First-principles data

Within HSE06 hybrid DFT, trigonal Zr₂HfS₃Se₃ (P3m1) (-3% uniaxial strain along [11-20]) is found to have a theoretical smallest direct gap of 1.721 eV.
Within PET-MAD-S 1.6 (machine-learned potential), tetragonal ordered AgAl₀.₅Ga₀.₅S₂ (I4̄) is found to have a lowest optical phonon at the zone centre (negative if imaginary) of 42.50 cm⁻¹.
stishovite (SiO2) (P42/mnm) (at 9 GPa) was studied in GGA-PBE, where its volume equals 7.8 Å³/atom. As measured, SiO2 (P42/mnm) at ambient pressure has a volume of 7.77 Å³/atom (300 K, diffraction).
monoclinic lutetium aluminum niobium oxide (Lu₄AlNbO₁₀) (Cc) (+3% biaxial strain in the (001) plane) was studied in GGA-PBE (remark: doubtful), where its energy relative to the unstrained cell equals 12.12 meV/atom.